Simulation summary

At the PET-OMat-S (machine-learned potential) level, ordered Ge0.75Si0.25 [P3m1, trigonal] ((0001)-plane biaxial strain: -0.75%) (remark: without LO-TO splitting) shows a highest Γ-point phonon frequency of 387 cm^-1.

At the HSE06@PBE level, tetragonal BaC2 shows a theoretical Eg of 2.80 eV.

According to LDA, Al2COZr6 [C2/m, monoclinic] (+2.4% (001) biaxial strain, out-of-plane dimension fixed) has a theoretical Eg of 0.00 eV.

According to LDA, C5Si4Ta [P3m1, trigonal] has an electronic DOS in a window of about ±0.2 eV centered on the Fermi energy of 0.296 states/eV per atom.

According to PBEsol, ordered Ge0.5Si0.5O2 [R-3m, rhombohedral] (remark: doubtful: it includes the strain energy of another functional's geometry) has a formation enthalpy of -1.96 eV/atom.

According to PBE, L10 FeNi [P4/mmm] has an electronic DOS in a window of about ±0.2 eV centered on the Fermi energy of 0.638 states/eV per atom, a Fermi velocity averaged over the Fermi surface of 4.650 10⁵ m/s, a spin polarisation near the Fermi level of -43.87 %, a largest local magnetic moment (spin contribution) of 2.647 μ_B and an energy relative to the CsCl-type phase of -146.0 meV atom⁻¹. In experiments on FeNi (alloy, Fm-3m), the ordered moment is 2.6 μB (for Fe, neutron diffuse scattering).

At the PBEsol level, IrAl2 [P4/mmm] (+1% biaxial strain in the (001) plane) shows an electronic DOS in a window of about ±0.2 eV centered on the Fermi energy of 0.314 states/eV per atom and a Fermi velocity averaged over the Fermi surface of 8.609 10⁵ m/s.

At the PBEsol level, ZnSO4 [I-4] shows a cell volume per atom of 15.2 Å^3/atom. Measurements on ZnSO4 (Pnma) find a volume of 11.48 Å³/atom (diffraction).

According to PBEsol, Li2NiH4 [I4/mmm] (remark: doubtful; without LO-TO splitting) has a highest Γ-point phonon frequency of 1884 cm^-1.

According to SevenNet-0 (machine-learned potential), CaCl2 [Fm-3m, cubic] (shear strain of +2.25% between the [110] and [001] directions) has a strain energy of 0.108 meV atom⁻¹ and a τ_shear of 0.061 GPa.

According to PBEsol+D3(BJ), CdHgMgSe3 [P3m1, trigonal] (remark: doubtful: the gap is so narrow that the bands may be inverted) has an electron band mass of 0.04 m_0.

At the r²SCAN level, ordered Sn0.5Ge0.5Se2 [Cmmm, orthorhombic] shows an electronic DOS in a window of about ±0.2 eV centered on the Fermi energy of 0.276 states/eV per atom.

At the MACE-MPA-0 (machine-learned potential) level, As3Ga2In [Imm2, orthorhombic] shows a cell volume per atom of 25.7 Å^3/atom.

At the PBE+D3(BJ) level, B2NP [Pmm2, orthorhombic] shows an electron band mass of 0.59 m_0.

According to bond-order (force field), Cd3Se2Te [P3m1] has a lowest zone-centre optic mode frequency (negative when imaginary) of 46.31 cm^-1.

According to PW91, a two-dimensional crystal of Bi2PbSe4 (uniaxial strain εyy = +3%, y in-plane and ⊥ shortest lattice vector) has an electron band mass of 0.11 m_0.

At the mBJ level, Mg2S6SeZn5 [R3m, rhombohedral] shows a theoretical Eg of 3.29 eV.

At the PET-OMat-S (machine-learned potential) level, Hf3N8Si3 [R3, rhombohedral] shows an arithmetic mean of the Voigt and Reuss shear moduli of 78.08 GPa, a VRH-averaged elastic modulus E of 201.8 GPa, a C11 of 232.5 GPa, a C12 of 98.46 GPa, a C13 of 114.8 GPa and a C33 of 379.6 GPa.

According to r²SCAN+rVV10, ordered SnS0.5Se0.5 [Pmn2_1, orthorhombic] (at a pressure of 4 GPa) has a lowest zone-centre optic mode frequency (negative when imaginary) of 40.11 cm^-1.

According to HSE03, ordered InAs0.5Sb0.5 [P3m1, trigonal] (uniaxial ε_[0001] = +3%, ε⊥ = 0) has a theoretical Eg of 0.00 eV. In experiments on InAs0.5Sb0.5 (alloy, zinc blende, F-43m), the band gap is 0.11 eV (film, 5 K, magneto-infrared transmission).

At the PBE0@PBE level, Cd2Cl6Zn [P-3m1, trigonal] (+3% uniaxial deformation along [11-20]) shows a theoretical minimum vertical band gap of 5.696 eV.

According to PBE, Se3W [Pm-3m, cubic] (remark: doubtful: it includes the strain energy of another functional's geometry) has an energy difference ΔE with respect to the P4/ncc phase of 283.1 meV atom⁻¹.

According to PBEsol, As2Ga2InSb [P3m1, trigonal] (+4.5% (0001) biaxial strain, out-of-plane dimension fixed) (remark: doubtful) has an electronic DOS in a window of about ±0.2 eV centered on the Fermi energy of 0.045 states/eV per atom.

According to PBE, SmNiGe3 [Cmmm] has a formation enthalpy of -0.60 eV/atom.

According to SCAN, C11b Si2W has a formation enthalpy of -0.28 eV/atom. Measurements on Si2W (I4/mmm) find a formation enthalpy of -92.885 kJ/mol.

According to PBE, La2PbSnO6 [R-3] (+2.4% uniaxial strain along [11-20], other dimensions held) has a strain energy of 4.848 meV atom⁻¹ and a uniaxial stress σ (positive in tension) of 4.159 GPa.

At the TPSS level, Ga3Al2Sb5 [C2] shows an electron band mass of 0.05 m_0.

At the PBEsol level, InVC2 [P63mc] shows a hole eff. mass (directional harmonic avg.) of 0.688 m_0.

At the revTPSS level, Cu2InAlO4 [P2/m] shows a hole eff. mass (directional harmonic avg.) of 1.109 m_0.

According to r²SCAN+rVV10, ordered Si0.5Ge0.5 [Pmma, orthorhombic] ((100)-plane biaxial strain: +2.4%) has a cell volume per atom of 22.1 Å^3/atom.

At the MACE-MPA-0 (machine-learned potential) level, AlBi2FeO6 [R3, rhombohedral] ((0001)-plane biaxial strain: +1%) (remark: not the ground state) shows a strain energy of 2.266 meV atom⁻¹ and a mean in-plane stress σ∥ (positive = tensile) of 2.953 GPa.

At the PBEsol0 level, In2N4ScY [P2/m, monoclinic] shows a theoretical Eg of 3.74 eV.